First-principles data

According to HSE06, the (110) surface plane of AlCoIrV (F4̄3m) (4.2 Å film) has a net magnetic moment μ of 0.53 μB/atom.

According to BEEF-vdW, the (110) surface plane of AgNiPt₄ (P4/mmm) (7.8 Å film) has a net magnetic moment μ of 0.22 μB/atom.

According to PBEsol, the (112̄0) surface plane of CoO₆PbRu (P312) (10.1 Å film) has a net magnetic moment μ of 0.12 μB/atom.

At the r2SCAN level, the (110) surface plane of Ni₄PdPt₃ (P4mm) (3.8 Å film) shows a net magnetic moment μ of 0.69 μB/atom.

According to r2SCAN, CoNi₃Pt₂ (Pm) has a net magnetic moment μ of 0.84 μB/atom.

According to r2SCAN, the (110) surface of Ti3MnPd4 (P4/mmm) (6.5 Å film) (remark: doubtful) has a net magnetic moment μ of 0.19 μB/atom.

According to PBEsol, CoFe₂Ni₃ (Cmmm) has a net magnetic moment μ of 1.48 μB/atom.

According to r2SCAN, the (100) surface of Pt4Ni5 (I4/mmm) (7.8 Å film) has a net magnetic moment μ of 0.66 μB/atom.

According to HSE06, a (001)-oriented film of ClNdTe (about 8 Å thick, with Se for the outermost Te) has a net magnetic moment μ of 1.00 μB/atom.

According to LDA, the (110) surface plane of FeGeRuTi (F4̄3m) (6.2 Å film) has a net magnetic moment μ of 0.21 μB/atom.

At the r2SCAN level, the (111) surface plane of neptunium dihydride (NpH₂) (Fm3̄m) (5.9 Å film) (remark: not the ground state) shows a net magnetic moment μ of 1.40 μB/atom.

According to HSE06, Cl₆CrLa (Fm3̄m) has a net magnetic moment μ of 0.38 μB/atom.

According to HSE06, the (110) surface of Sc4CoCu3 (P4/mmm) (11.2 Å film) has a net magnetic moment μ of 0.06 μB/atom.

When Co2FeGe (Fm-3m) is measured, the saturation moment per atom is 1.385 μB (full-Heusler). At the PBEsol level, Heusler Co₂FeGe (Fm3̄m) shows a net magnetic moment μ of 1.34 μB/atom.

At the HISS level, the (100) surface plane of Ag₂F₈Rh (C2/m) (4.8 Å film) (remark: doubtful: the cells may be in different spin or electronic states, so their differences needn't come from the stated change) shows a net magnetic moment μ of 0.18 μB/atom.

According to SCAN+rVV10, MnPtS₃Se (Pm) (remark: not the ground state) has a net magnetic moment μ of 0.50 μB/atom.

At the HISS level, the (110) surface plane of CrZn₃Zr₄ (P4/mmm) (11.6 Å film) shows a net magnetic moment μ of 0.05 μB/atom.

At the PBEsol level, rock-salt erbium monosulfide (remark: not the ground state) shows a net magnetic moment μ of 1.12 μB/atom.

At the WC level, F₂MoO₈P₂W (P1̄) shows a net magnetic moment μ of 0.17 μB/atom.

According to r2SCAN, the (101̄0) surface plane of Co₄IrPt (P3̄m1) (11.3 Å film) has a net magnetic moment μ of 1.45 μB/atom.

At the r2SCAN level, the (001) surface of CoPt (P4/nmm) (21.7 Å film) shows a net magnetic moment μ of 1.15 μB/atom.

At the r2SCAN level, MnPtS₂Se₂ (P2/m) (remark: not the ground state) shows a net magnetic moment μ of 0.50 μB/atom.

According to revTPSS, molybdenum diselenide (MoSe₂) (Pa3̄) has a net magnetic moment μ of 0.67 μB/atom.

At the HSE12s level, Ni₅Pd (P6̄2m) shows a net magnetic moment μ of 0.80 μB/atom.